Computed values

The (10-10) surface of CdGa2HfO6 in P-3m1 (8.9 Å film) was studied in DFT-LDA (remark: doubtful: it includes the strain energy of another functional's geometry), where its surface energy γ equals 0.96 J m⁻².

cubic Laves phase GdIr₂ was studied in DFT (PBEsol), where its cell parameter a equals 7.513 angstrom. Measurements on it find a = 7.55 Å (diffraction).

Within SG4, Sc5GeS5 in C2/m is found to have a mean density of states in a window of roughly ±0.4 eV centred on EF of 0.223 states/eV per atom.

Within HSE06 hybrid DFT, a palladium dopant on a platinum site (Pd(Pt)) in tetragonal PtIn₆ in P4/mmm (site fraction 1/4) is found to have a mean density of states in a window of roughly ±0.4 eV centred on EF of 0.422 states/eV per atom.

Zr2CoS4 in Cm was studied in PBEsol+DMFT, where its max. long-lived d moment (PM state) equals 0.843 Bohr magnetons and its largest unscreened (instantaneous) d-shell local moment equals 1.578 Bohr magnetons.

Within rVV10, trigonal SiBiTe₃ in P3̄1m is found to have a bulk modulus B of 25 GPa.

A (110) slab of VIr₈ (film thickness ~11 Å, {100}-oriented with respect to the parent cubic axes, Co in place of the outermost Ir) was studied in DFT (PBEsol), where its nearest-neighbor distance averaged over all atoms equals 2.500 angstrom, its thickness d from the bottommost to the topmost atom equals 8.907 angstrom and its minimum distance d_min from a substitution site to any atom in the rest of the slab equals 2.433 angstrom.

The (110) surface of Mg4Sc3Ag in P4/mmm (7.4 Å film) was studied in HISS (remark: doubtful: it includes the strain energy of another functional's geometry), where its surface energy γ equals 1.11 J m⁻².